Calculated properties

Compound	Symmetry	Case	Method	Remark	Result	observed
Ba2Ta6O15(TeO3)2	C2/m	-	r2SCAN	-	net spin moment 0.00 μB/atom	-
Ag2Ga2Te3S	C2	-	HSE06	-	N_v*K* for holes (HSE06) 0.9; hole mass m_h along the lowest-mass direction with the HSE06 hybrid functional 0.27 m₀; maximum effective mass of holes over all directions with the HSE06 hybrid functional 0.66 m₀; min[E_VB1(k) − E_VB2(k)] for the top two valence bands near the VBM (HSE06) 0.11 eV; assured valence-band Fermi surface complexity factor N_v*K* from HSE06 0.9; assured hole density-of-states effective mass (HSE06) 0.41 m₀	-
AgSn2Sb3 (silver tin antimonide)	Cc	(1 1 -1) slab	r²SCAN+rVV10	-	γ_surf 0.54 J m-2	-
intermetallic EuMg2Ag	Cmcm	-	r2SCAN	-	shear modulus G 21 GPa; Young's modulus of elasticity 53 GPa	-
Cd4TeSe3	I-42m	-	r2SCAN	no self-trapped carrier was found	hole self-trapping energy 0.00 eV	-
alpha-BiTaO4	-	Sb atom occupying a Bi lattice site	the study of a defect (r²SCAN, against HSE06's band edges)	-	defect formation energy at mid-gap under the most favorable growth conditions -0.16 eV	-
TlHPO3	P21/c	-	HSE06	-	net spin moment 0.00 μB/atom	-
CsCuHfSe3 (cesium copper hafnium selenide)	Cmcm	-	HSE06	-	calculated band gap 1.15 eV	band gap 1.2 eV (powder, diffuse reflectance)
Hf5Si4 (hafnium silicide)	P41212	-	PBEsol	-	net spin moment 0.00 μB/atom	-
intermetallic Mn3CoRu9	P1	-	r2SCAN	-	net spin moment 0.00 μB/atom	-
CaGaO2Cl	C2/m	-	DD-r²SCANH with spin-orbit coupling	-	minimum direct energy gap less the fundamental gap with the dielectric-dependent hybrid DD-r²SCANH 0.28 eV	-
Ge5Te6	R-3m	-	r²SCAN+rVV10	-	crystallographic density D_x 6.31 g/cm^3; formation energy with respect to competing phases 24 meV/atom; cohesion energy 3.25 eV/atom; DOS at the Fermi level 0.50 per eV per atom	-
intermetallic PrPt3Cu2 (10-10)	P6/mmm	-	r2SCAN	-	γ_surf 1.71 J m-2	-
intermetallic TiV4W (3 0 -1)	C2/m	-	r2SCAN	-	work function φ 3.72 eV	-
WC-type CrC	P-6m2	-	r2SCAN	-	net spin moment 0.00 μB/atom	-
Ba16HfTi7Se32 (barium hafnium titanium selenide)	Cm	-	HSEsol	-	calculated fundamental gap including spin–orbit effects 2.70 eV; crystallographic density D_x 5.06 g/cm^3; formation energy with respect to competing phases 13 meV/atom	-